First-principles data

Nb2SiC (P63/mmc); DFT-PBEsol; C33: 334.2 GPa; C44: 197.4 GPa; Poisson's ratio (Voigt–Reuss–Hill average): 0.275; longitudinal sound velocity vl (polycrystalline): 7.402 km s⁻¹; polycrystalline transverse sound velocity: 4.122 km s⁻¹; Debye temperature ΘD from the average sound velocity: 571.9 K
Lu6As2PSb3 (C2/m); DFT-PBEsol; V/N: 24.0 Å³ per atom
CdRb2F4 (I4/mmm), -0.8% isotropic strain within the (001) plane; DFT-r2SCAN; strain perpendicular to the (001) plane: 0.549 %
GaFe (P6/mmm); HISS; magnetic moment: 1.27 μB/atom
K5H4Cl (Immm); DFT-HSE06; Debye temperature ΘD from the average sound velocity: 290.6 K
HgCdSe2 (R3m); SCAN (remark: doubtful: it includes the strain energy of another functional's geometry); ΔEf: -0.44 eV/atom
cobalt monosilicide (Pnma), -0.5% [010] uniaxial strain; DFT-r2SCAN (remark: without LO-TO splitting); ω_max(Γ): 470 cm-1 [expt.: unstrained CoSi (B20 cubic, P213): highest zone-centre phonon 423.4 cm⁻¹ (single crystal, 40 K, inelastic neutron scattering)]
CuNiMg2 (Fm-3m); DFT-PBEsol; ΔEf: -0.07 eV/atom